Calculated properties

Co1 Ga1 Ir1 Sc1 in F-43m
functional: PBEsol
volume: 13.9 Å^3/atom

NiSnO3 in R-3, -2.25% uniaxial strain along [11-20]
functional: B3LYP
volume: 11.4 Å^3/atom

B2Al4AsSb5 in P3m1
functional: mBEEF
volume: 24.5 Å^3/atom

K2 S2 Te1 in Cmc2₁
functional: PET-OMat-S (machine-learned potential)
volume: 30.6 Å^3/atom

Se2 Sn1 Te2 Zn3 in Amm2
functional: PBEsol
volume: 26.7 Å^3/atom

Hg6 S2 Se1 Te3 in P1
functional: SevenNet-l3i5+D3(BJ) (machine-learned potential)
volume: 30.8 Å^3/atom

N2 P1 S1 Ti4 in P-6m2
functional: PBEsol
volume: 11.8 Å^3/atom

PdCd in Pm-3m
functional: AM05
volume: 16.5 Å^3/atom
experiment: PdCd (P4/mmm): volume = 16.64 Å³/atom (diffraction)